FePd4 [R-3m], Cr substituting for Fe, 14.3% Cr by r2SCAN → density of states within about 0.4 eV of the Fermi level 0.958 states/eV per atom, spin polarisation near the Fermi level -29.44 %, net spin moment of the cell 30.32 μB, largest spin moment on one atom 3.309 μB
wurtzite AlP [P63mc], neutral Al vacancy, 48-atom cell, P-rich by PBE (remark: doubtful: it includes the strain energy of another functional's geometry) → defect formation energy 3.76 eV
η-AuSn4 [Ccce] by PBEsol → volume 24.9 Å³/atom; vs expt.: AuSn4 (Aea2): volume 24.84 Å³/atom (diffraction)
PbSn$_4$Se$_5$ [I4/mmm, No. 139] by PBE → shear modulus (Hill average) 28.14 GPa, Young's modulus (Hill average) 70.64 GPa, elastic constant C11 84.22 GPa, elastic constant C12 48.44 GPa, elastic constant C13 11.56 GPa, elastic constant C33 121.1 GPa
ZrN [Immm, No. 71] by rev-vdW-DF2 → calculated band gap 0.00 eV; vs expt.: ZrN (NaCl type, Fm-3m): band gap 0 eV (a metal, no gap)
NiSn$_4$ [Ccce, No. 68] by PBE → density of states within about 0.4 eV of the Fermi level 0.410 states/eV per atom
MoPt2-type VNi$_2$, (001) surface, film thickness 15.0 Å by r²SCAN+rVV10 (remark: doubtful: it includes the strain energy of another functional's geometry) → surface energy 3.30 J/m2
In2AlP3 [P-3m1], neutral In vacancy, 24-atom cell, from the pure elements by revTPSS (remark: doubtful: it includes the strain energy of another functional's geometry) → defect formation energy 2.12 eV
rock salt ZnO, (001) surface, film thickness 6.4 Å by PW91 (remark: doubtful: it includes the strain energy of another functional's geometry) → surface energy 0.53 J/m2
CuCrTe$_2$ [P$\bar{4}$m2, No. 115], two-dimensional structure, 1L by rev-vdW-DF2 → density of states within about 0.2 eV of the Fermi level 0.723 states/eV per atom, spin polarisation near the Fermi level 99.95 %, largest spin moment on one atom 2.950 μB
MgSnN2 [R3m], (11-20) surface, 6.7 Å film by r2SCAN (remark: doubtful: it includes the strain energy of another functional's geometry) → surface energy 1.53 J/m2
Co$_3$Ni$_2$Si$_{10}$ [C2/m, No. 12], (100) surface, film thickness 11.0 Å by LDA (remark: doubtful: it includes the strain energy of another functional's geometry) → surface energy 2.09 J/m2
Te$_{11}$Se [C2, No. 5], (001) surface, film thickness 17.7 Å by HSE06+D3(BJ) → calculated band gap 0.00 eV
AgReO4 [I41/a], (001) surface, 8.7 Å film by HSEsol → calculated band gap 3.85 eV
RhCo, film with its surfaces parallel to the (001) planes, ~8 Å thick ({10-11} of the parent hexagonal lattice), outermost Co replaced by Ru by LDA → density of states within about 0.2 eV of the Fermi level 1.564 states/eV per atom, spin polarisation near the Fermi level -0.34 %, largest spin moment on one atom 1.070 μB
B1 AlN, (110) surface, film thickness 7.2 Å by SCAN → electron affinity 3.61 eV; vs expt.: AlN (wurtzite, P63mc): electron affinity 1.9 eV (298 K)
In2Ga3AlSb6 [P3m1], neutral Ga vacancy (site 2 of 3), 36-atom cell by PBE → mean outward shift of the defect site's first shell of neighbours -0.334 Å, largest shift of a host atom 0.719 Å
ordered Si$_{0.5}$Ge$_{0.5}$ [P6$_3$mc, No. 186], substitutional Al impurity at the Si site (site 2 of 2), 1 of 16 replaced by r2SCAN → lattice constant a 3.922 Å, lattice constant c 12.92 Å, mean distance from the doped site to its 4 nearest neighbours 2.429 Å, change in volume per atom 0.793 %
BeGePAs [R3m, No. 160], (11$\bar{2}$0) surface, film thickness 5.6 Å by PET-OMat-S (machine-learned potential) → surface energy 0.78 J/m2
Ta$_3$AlC$_2$ [P6$_3$/mmc, No. 194], neutral antisite C on the Al sublattice, simulation box of 48 atoms by r2SCAN → mean outward shift of the defect site's first shell of neighbours -0.057 Å, largest shift of a host atom 0.122 Å
WMo$_3$S$_2$Te$_6$ [P$\bar{6}$m2, No. 187] by rev-vdW-DF2 → lattice constant a 3.439 Å, lattice constant c 27.29 Å
ordered Ga$_{1.5}$Al$_{0.5}$O$_3$ [Cm, No. 8], neutral antisite Al on the Ga sublattice (site 1 of 3), simulation box of 30 atoms by PBE → calculated widest gap near the Fermi level 2.499 eV, calculated gap between filled and empty levels 2.499 eV; vs expt.: Ga1.5Al0.5O3 (alloy, monoclinic beta, C2/m): band gap 5.15 eV (film, XPS energy loss onset)
InGaMgO$_4$ [R3m, No. 160], substitutional Cd impurity at the In site, 1 of 4 replaced by PET-OMat-S+D3(BJ) (machine-learned potential) → substitution energy 2.75 eV
ordered Mg$_{0.4}$Zn$_{0.6}$O [Imm2, No. 44], substitutional Ag impurity at the Mg site, 1 of 6 replaced by PBE → calculated widest gap near the Fermi level 0.930 eV, calculated gap between filled and empty levels 0.107 eV; vs expt.: Mg0.4Zn0.6O (alloy, wurtzite, P63mc): optical gap 4.35 eV (film, 298 K, approximate, excitonic absorption edge, barrier layers, optical transmittance)
W$_2$AlN [P6$_3$/mmc, No. 194], (10$\bar{1}$0) surface, film thickness 9.8 Å by r2SCAN → density of states within about 0.2 eV of the Fermi level 0.504 states/eV per atom
MgGeCSe [Pmm2, No. 25] by HSE06@PBE → calculated band gap 0.91 eV
Li$_2$NbBiO$_6$ [R$\bar{3}$, No. 148], (11$\bar{2}$0) surface, film thickness 5.2 Å by HSE06@PBE → calculated band gap 2.66 eV
AuCuSb2, (10-10) film, about 11 Å thick by PBE+D3 → work function 4.34 eV
Ge3Si3N8 [Cc], Bi substituting for Ge (site 3 of 3), 1 in 6 by PBE → substitution energy 4.55 eV
Zr2Si [I4/mcm], Ga substituting for Si, 1 in 8 by PBEsol → substitution energy 1.00 eV
anatase-type ZrO$_2$, (100) surface, film thickness 10.1 Å by PBE → ionization energy 6.48 eV
Pd$_2$PbGe [Pmn2$_1$, No. 31] by LDA → lattice constant a 3.538 Å, lattice constant b 6.419 Å, lattice constant c 6.272 Å, density 11.49 g/cm³, mean distance to the nearest neighbour 2.566 Å, mean distance from Pb to its 8 nearest neighbours 2.922 Å